Simulation summary

compound & space group & measured & method & remark & result \\
\hline
LiBF4 & Cmcm, No. 63 & - & DFT-HSE06 & - & calculated E_gap 11.33 eV \\
CdSnF6 & R-3 & - & DFT-r2SCAN & - & volumetric mass density 4.76 g/cm3; E_hull (compound itself excluded from the hull) -71 meV per atom \\
ordered WOBr0.5Cl1.5 & Cm, No. 8 & - & DFT-HSE06 & - & electronic band gap at the HSE06 level 0.00 eV \\
ZrCu4Al & F-43m, No. 216 & - & DFT-PBE & - & ΔEf -0.19 eV per atom \\
cuprite Cu2O & - & band gap = 2.17 eV (cuprite) & r2SCAN+rVV10 & - & calculated E_gap 0.81 eV \\
Ni2CuAuSn4 & P-3m1, No. 164 & - & DFT-PBEsol & - & volumetric mass density 9.67 g/cm3; DOS(EF) 0.42 per eV per atom \\
NiCuSn2 & P-3m1, No. 164 & - & DFT-r2SCAN & - & average volume per atom 17.7 Å³ per atom \\
LaTeBr & P4/nmm & - & a learned potential, quasi-harmonic to first order, on a structure that the potential relaxed and DFT didn't & - & thermal expansion coefficient along the c axis at 300 K from a machine-learned potential 13.2 ppm/°C \\
CeRh3B & Pm-3m, No. 221 & - & DFT-r2SCAN & the magnetic order is undecided & magnetic moment 0.04 μB/atom \\
BaSrYSbO6 & F-43m, No. 216 & - & DFT-HSE06 & - & calculated E_gap 5.71 eV \\
K2LaO2 & P-3m1, No. 164 & - & DFT-PBE & - & magnetic moment 0.00 μB/atom \\
Ba2HgO2I2 & C2/m, No. 12 & - & r2SCAN+rVV10 & - & ΔEf -2.05 eV per atom \\
PbHfO3 & R3c, No. 161 & PbHfO3 (perovskite, Pbam): band gap = 3.4 eV (optical measurement) & DFT-HSE06 & - & calculated smallest direct band-gap energy Eg,dir 4.08 eV \\
LaRh & P63/mmc, No. 194 & - & DFT-r2SCAN & - & magnetic moment 0.00 μB/atom \\
Zn2P2Se6 & C2/m & - & DFT-HSE06 & - & calculated E_gap 2.11 eV \\
zircon-type BiVO4 & - & - & the Bethe-Salpeter equation (on r2SCAN's bands) & - & Bethe-Salpeter binding energy Eb of the first singlet exciton 0.432 eV; splitting between the lowest singlet and the lowest bright exciton 0.000 meV; total oscillator strength per unit volume of the lowest-energy bright exciton 2.35 per nm³; lowest bright exciton oscillator strength for optimally polarised light 7.1 per nm³; energy of the lowest singlet exciton relative to the lowest triplet 95.3 meV \\
Li2Ga3 & P4/mbm, No. 127 & - & DFT-PBEsol & - & average volume per atom 16.5 Å³ per atom \\
TiGa2Si & I4/mmm & - & DFT-r2SCAN & - & magnetic moment 0.00 μB/atom \\
Pb2SbTe & R-3m & - & DFT-r2SCAN & - & average volume per atom 33.1 Å³ per atom \\
CaMg2Sb2 & P-3m1, No. 164 & density = 3.95 g/cm³ (Al2CaSi2 type, direct density measurement) & r2SCAN+rVV10 & - & volumetric mass density 3.92 g/cm3; E_hull (compound itself excluded from the hull) -102 meV per atom; cohesive energy 3.17 eV per atom \\
ThZrN2I2 & Pmmn, No. 59 & - & DFT-HSE06 & - & calculated smallest direct band-gap energy Eg,dir 1.77 eV; calculated Eg^SOC 1.51 eV \\
NaAlSeS & Cc, No. 9 & - & r2SCAN+rVV10 & - & volumetric mass density 2.81 g/cm3; E_hull (compound itself excluded from the hull) 2 meV per atom; cohesive energy 3.97 eV per atom \\
PbPtF6 & R-3m & - & DFT-HSE06 & - & calculated smallest direct band-gap energy Eg,dir 4.36 eV \\
GeAsS & C2/m, No. 12 & - & r2SCAN+D4 & - & volumetric mass density 4.10 g/cm3; E_hull (compound itself excluded from the hull) 59 meV per atom \\